Computed values

NaBi₂NbO₆ in P2₁/c; r²SCAN; Bi 6s PDOS per atom integrated over occupied states: 1.8; centroid of the occupied Bi 6s PDOS (E_VBM = 0): -8.08 eV; Bi 6p PDOS per atom integrated over occupied states: 1.3; centroid of the occupied Bi 6p PDOS (E_VBM = 0): -3.83 eV; Nb 4d PDOS per atom integrated over occupied states: 2.5; centroid of the occupied Nb 4d PDOS (E_VBM = 0): -4.04 eV
RbCoTiSe₃ in P2₁/m; r²SCAN; separation of the two highest valence bands in the VBM spin channel: 0.13 eV
orthorhombic Ca₂Si; r²SCAN shifted to the HSE06 gap; index of refraction along a at a wavelength of 589 nm: 4.10; index of refraction along b at a wavelength of 589 nm: 4.38; refractive index at 589 nm for light polarized along c: 5.18 [experiment: Ca2Si (Pnma): refractive index = 3.53 (film, transmission and reflection spectra)]
TiRuIrAl in F-43m; r²SCAN; calculated VBM–CBM gap: 0.34 eV
melilite-type SrGdAl₃O₇ in Cmm2; r²SCAN; Al–O nearest-neighbor distance: 1.72 Å; Gd–O nearest-neighbor distance: 2.28 Å; Sr–O nearest-neighbor distance: 2.53 Å
C₁₁H₁₁CuNO₇ in P1̄; r²SCAN+rVV10; elastic constant C11: 28.0 GPa; elastic constant C12: 31.4 GPa; elastic constant C13: 9.4 GPa; elastic constant C22: 63.0 GPa; elastic constant C23: 18.7 GPa; elastic constant C33: 45.9 GPa
C16H10ClN3O2Zn in P21/m; r²SCAN+rVV10; formation energy relative to the convex hull: 216 meV/atom; cohesive energy E_c: 5.32 eV/atom; theoretical density: 1.91 g cm⁻³
Y₃BiO₆ in Cmc2₁; r²SCAN; theoretical density: 6.57 g cm⁻³